| formula | space group | case | functional | result | experiment |
|---|---|---|---|---|---|
| ordered Sb$_{2}$Se$_{1.5}$Te$_{1.5}$ | C2/m | - | HSE06@PBE | theoretical E$_{gap}$ 0.00 eV | Sb2Se1.5Te1.5 (alloy): optical gap 0.09 eV (optical properties) |
| TaNbCo6 | P4/mmm | -0.8% biaxial strain in the (001) plane | LDA | electronic density of states near the Fermi level (within about 0.2 eV) 1.026 states/eV per atom | - |
| fluorite-type nickel disilicide | - | - | r2SCAN+rVV10 | volume per atom 12.9 Å3/atom | volume 13.17 Å³/atom (diffraction) |
| AuAg2Sn | Pmm2 | -0.8% biaxial strain in the (010) plane | PBEsol | a 2.991 Å; unit-cell edge length b 9.438 Å; c 5.292 Å; density ρ 11.81 g/cc; average nearest-neighbour interatomic distance 2.870 Å; shortest Au nearest-neighbour distance 2.835 Å | - |
| PtNi$_{3}$Ge$_{4}$ | Pm | +4.5% biaxial strain in the (001) plane, other dimensions held | PBE | average nearest-neighbour interatomic distance 2.439 Å; shortest Ge nearest-neighbour distance 2.389 Å; maximum first-shell bond length around germanium 3.042 Å | - |
| L12 NbRu$_{3}$ | - | at 10 GPa | PBEsol | electronic density of states near the Fermi level (within about 0.2 eV) 1.038 states/eV per atom; avg. Fermi velocity v$_{F}$ 5.192 10⁵ m/s | - |
| RuCoPtNi | Pmmm | - | PBE | volume per atom 12.9 Å3/atom | - |
| PAsO4 | Pnma | - | PBE+D3(BJ) | effective mass of electrons 1.22 mₑ | - |
| ScInGa$_{2}$O$_{6}$ | R3 | - | PBEsol | K$_{0}$ 195 GPa | - |
| WTiSi$_{2}$ | Pmm2 | +2% biaxial strain in the (001) plane | r2SCAN | maximum first-shell bond length around titanium 3.128 Å; out-of-plane strain normal to (001) -2.043 % | - |
| Lu$_{2}$AsPO$_{8}$ | I$\bar{4}$m2 | +1.6% biaxial strain in the (100) plane | PBE | theoretical direct band gap 4.074 eV | - |
| Hg$_{3}$SnS$_{2}$Te$_{2}$ | P4/mmm | - | PBEsol | E$_{form}$ -0.12 eV/atom | - |
| lithium indium telluride | R3m | - | PET-OMat-S (machine-learned potential) | E$_{form}$ -0.59 eV/atom | - |
| CuGaI4 | P2/m | - | r2SCAN+D3(BJ) | a 6.710 Å; unit-cell edge length b 4.018 Å; c 6.905 Å; density ρ 5.716 g/cc; average nearest-neighbour interatomic distance 2.787 Å; lattice angle β of the conventional cell 90.22 degrees | - |
| selenium | Pmma | - | PBE+D3(BJ) | electronic density of states near the Fermi level (within about 0.2 eV) 0.466 states/eV per atom; avg. Fermi velocity v$_{F}$ 11.31 10⁵ m/s | - |
| hcp titanium | - | - | LDA | in-plane ρλ product 11.93 10⁻¹⁶ Ω m²; ρλ along the c-axis 9.248 10⁻¹⁶ Ω m² | - |